compound, symmetry, system, theory, remark, result, experimental value
LaYO3, P3m1, on the lattice of LaScO3, PBEsol, -, mean distance to the nearest neighbour 2.264 Å; mean distance from the Y site to its 4 nearest neighbours 2.177 Å, -
Sn3HfO8, #47, -, BLYP, -, theoretical band gap 1.43 eV, -
YCl, P-3m1, -, r2SCAN+D3(BJ), -, lowest optical phonon at the zone centre (negative if imaginary) 17.68 cm⁻¹, -
alpha-cristobalite germania, #92, -, rev-vdW-DF2, -, volume 14.6 Å³ per atom, GeO2 (P42/mnm): volume = 9.26 Å³/atom (diffraction)
SnSi3Ge4, #38, -2% biaxial strain parallel to (001), GFN1-xTB (tight binding), -, lowest optical phonon at the zone centre (negative if imaginary) 30.08 cm⁻¹, -
Sr2HfZrO6, #87, -, PBE, doubtful, hole mass (harmonic mean over directions) 2.250 m_e, -
MgCd2STe2, #44, +2% biaxial strain parallel to (100), PBE, -, volume 32.3 Å³ per atom, -
Ti5NiSnGe, #38, -, PBE, -, volume 16.5 Å³ per atom, -
wurtzite lithium chloride, -, -, r2SCAN+D4, -, energy relative to the rocksalt structure 11.94 meV/atom, -
HoCo9Hg2, #127, -, PBE, -, volume 13.8 Å³ per atom, -
NaLiS2, #156, +1.5% biaxial strain parallel to (0001), PBEsol, -, strain normal to the (0001) plane -0.505 %, -
LiAuS, #70, -, r2SCAN, -, theoretical smallest direct gap 1.789 eV, -
beta-Si3N4, P63/m, -, PET-MAD-S 1.6 (machine-learned potential), -, formation energy -1.30 eV per atom, "formation enthalpy = -828 kJ/mol (powder, 298.15 K, fluorine combustion calorimetry)"
PtCuAl4, #65, external pressure of 6 GPa, PET-MAD-S 1.6 (machine-learned potential), -, volume 15.9 Å³ per atom, -
RuCu2Al3, #42, -, revTPSS, doubtful: it includes the strain energy of another functional's geometry, formation energy -0.17 eV per atom, -
cubic SrTiO3, Pm-3m, +1% uniaxial strain along [001], PBE, -, theoretical smallest direct gap 2.158 eV, "unstrained SrTiO3 (perovskite, Pm-3m): smallest direct gap = 3.75 eV (ellipsometry)"